Calculated properties

PBEsol run on FrNaHgS2 (space group I-4m2) finished: computed band gap = 0.8 eV
GW (G0W0@PBEsol) run on CsRbCd2P2 (space group P4mm), on the lattice of CsRbCd2As2 finished: computed band gap = 0.9 eV
MS2 run on CaHOBr (space group P63mc) finished: computed band gap = 5.1 eV
HSE06 run on orthorhombic HfIr₂Ga (space group Fmmm) finished: computed band gap = 0.0 eV
LDA run on orthorhombic Ru₂CuAg (space group Pmmm) finished: computed band gap = 0.0 eV
r2SCANh run on rhombohedral Y₂In₂GaN₅ (space group R3̄m), -2.25% biaxial strain in the (10-10) plane, other dimensions held finished: computed band gap = 2.7 eV
LDA run on tetragonal CdSc₂Ag (space group P4/mmm), on the lattice of CdY2Ag finished: computed band gap = 0.0 eV
RS-DDH run on β-tellurium trioxide, -1.5% uniaxial strain along [0001] finished: computed band gap = 3.4 eV [lab value: unstrained TeO3 (R-3c): optical gap 3.1 eV (at an unstated temperature, by diffuse reflectance)]